Within GGA-PBEsol, AgTaO3 in Pm-3m is found to have a lowest optical phonon at the zone centre (negative if imaginary) of 42.83 cm⁻¹. TiZr2NbN4 in Cmmm, No. 65 was studied in GGA-PBEsol, where its formation energy equals -1.7 eV/atom. Sr2Mn2O5 in Pbam (spins ferromagnetic) was studied in PBEsol+U, where its volume equals 13 Å³/atom. As measured, Sr2Mn2O5 (Pbam) has a volume of 12.58 Å³/atom (diffraction). ordered Ge1.5Sn1.5N4 in R3, No. 146 was studied in PET-OMAD-S (machine-learned potential), where its bulk modulus equals 127 GPa. Zr2VN3 in C2/m, No. 12 (+1% (001) biaxial strain) was studied in MACE-MPA-0 (machine-learned potential), where its volume equals 12 Å³/atom. Within vdW-DF-cx, ZnSiN2 in R3m, No. 160 ((10-10)-plane biaxial strain: +3%, cell clamped out of plane) is found to have a computed smallest direct gap of 0.415 eV. Within optB88-vdW, AlB7N8 in Cmm2, No. 35 is found to have a computed band gap of 3.6 eV. GeSi3C3Sn in Pm, No. 6 (uniaxial [001] strain of +1.5%, laterally clamped) was studied in PET-OMat-S (machine-learned potential), where its energy relative to the unstrained cell equals 2.906 meV/atom and its uniaxial stress, positive in tension equals 4.277 GPa. Within GGA-PBEsol, LiNiP in P4/nmm, No. 129 (using the LiBeP cell parameters) is found to have a computed band gap of 0.0 eV. Li3VS4 in P-43m, No. 215 was studied in BLYP, where its formation energy equals -1.3 eV/atom. ZrSi3C4 in P3m1, No. 156 was studied in PBE0@PBE, where its computed smallest direct gap equals 1.707 eV. L10 NiFe (-0.5% (001) biaxial strain) was studied in CHGNet 0.3.0 (machine-learned potential), where its volume equals 11 Å³/atom. When unstrained NiFe (P4/mmm) is measured, the volume is 11.49 Å³/atom (diffraction).